Compound  Symmetry  System  Functional  Remark  Computed minimum direct energy gap [eV]  measured
Sb4S3Se3  #11  -0.5% biaxial strain in the (001) plane  hybrid DFT (HSE06)  -  1.551  Sb4S3Se3 (alloy, Pnma): band gap 1.33 eV (nanostructure, optical absorption)
paraelectric lithium niobate  -  +3% biaxial strain in the (0001) plane  DFT (PBE)  -  2.510  unstrained LiNbO3 (R3c): smallest direct gap 4.12 eV (optical absorption)
GaAl7P8  Pm  +2% uniaxial strain along [010], other dimensions held  hybrid DFT (HSE06)  -  2.385  -
alpha-quartz silica  -  +1% uniaxial strain along [0001]  PBE0@PBE  -  8.575  unstrained SiO2 (P42/mnm): optical gap 8.75 eV (single crystal, 290 K, optical absorption threshold)
Ba4Ti3O10  #64  -  rSCAN  -  2.409  -
CdHgSeTe  #25  +1.8% shear strain between [001] and [010]  hybrid DFT (HSE06)  doubtful: the step to a band edge, which was taken from another method's bands, may not hold here  0.216  -
LuYAl2O6  I-42m  -  HSE06@PBE  -  5.671  -
NaLuTi2O6  #38  -  AM05  -  2.984  -
Cs5Cl4I  #123  -  TPSS  -  4.539  -
rutile TiO2  P42/mnm  +1% biaxial strain in the (001) plane, other dimensions held  GW (G0W0@PBEsol)  -  3.251  unstrained TiO2 (rutile, P42/mnm): smallest direct gap 3.2 eV
Pb2HfTiO6  #25  -0.8% biaxial strain in the (001) plane  r2SCANh  doubtful: the k-points may have missed a band edge, or a crossing of bands  3.534  -
Ga3AlP4  #38  -  GW (G0W0@PBEsol)  -  2.126  -
LaScSi2O7  #5  +0.8% biaxial strain in the (010) plane  DFT (PBEsol)  -  4.818  -
Y2SSe2  P-6m2  +1% biaxial strain in the (0001) plane  HSE06@PBE  -  2.601  -
ScInAl2N4  #156  at 3 GPa  HSE03  -  2.548  -
HfSnC2  #8  -  DFT (PBE)  -  1.935  -